Computed values

- BaNiF4 (Cmc21), -0.75% uniaxial strain along [100]: DFT-PBEsol (remark: doubtful) me* 1.66 m0
- Mo2Se3Te (P3m1), +1.2% biaxial strain in the (0001) plane: PBE+D3(BJ) wavenumber of the lowest-lying optical phonon at the Brillouin zone centre (negative if imaginary) 30.65 cm^-1
- vanadium disulfide (VS2), sheet, in-plane uniaxial ε = +0.75%, ⊥ shortest lattice translation: DFT-r2SCAN (remark: without LO-TO splitting) highest phonon wavenumber at q = 0 (without LO–TO splitting) 440 cm^-1
- Ge2SiC3 (P3m1): rev-vdW-DF2 average volume per atom 12 Å3/atom
- WMoTe4 (Pm), +2% biaxial strain in the (001) plane: PBE+D3(BJ) length of lattice vector a 6.423 Å, b 3.545 Å, c-axis lattice parameter 13.07 Å, crystallographic density Dx 8.836 g/cm3, average distance from each atom to its closest neighbor 2.736 Å, minimum distance from Te to its nearest neighbors 2.692 Å
- cesium oxide (Cs2O) (P63/mmc): DFT-r2SCAN theoretical lowest direct band-gap energy E_dir 1.754 eV [experimental value: Cs2O (R-3m): smallest direct gap = 2.2 eV (powder, 4.2 K, optical absorption)]
- manganese bismuth chloride (Mn2BiCl) (P3m1), under 6 GPa pressure: DFT-PBE crystallographic density Dx 7.928 g/cm3, average distance from each atom to its closest neighbor 2.676 Å, minimum distance from Bi to its nearest neighbors 2.886 Å, longest Bi–neighbour distance in the first coordination sphere 2.886 Å, volume change -22.16 %
- ordered Cd0.5Zn0.5SnO3 (R3), strained +2.25% in shear between [1-100] and [0001]: HSE06@PBE theoretical band gap 3.0 eV